PBEsol run on wurtzite InP (P63mc) finished: V/N = 25.4 Å³/atom [experimental value: InP (F-43m): volume = 25.27 Å³/atom (diffraction)]
AM05 run on CuSbSe2 (P3m1) finished: formation energy per atom = 0.09 eV atom⁻¹ [experimental value: CuSbSe2 (Pnma): formation enthalpy = -98.5 kJ/mol (298 K, EMF)]
r2SCAN run on Ba1 Ni2 O8 P2 (R-3), +0.5% biaxial strain in the (10-10) plane finished: magnetic moment = 0.00 μ_B/atom
MACE-MPA-0 (machine-learned potential) run on C1 Fe1 Re2 Sn1 (P4/mmm) (remark: not the ground state; without LO-TO splitting) finished: highest Γ-point phonon frequency = 486 cm^-1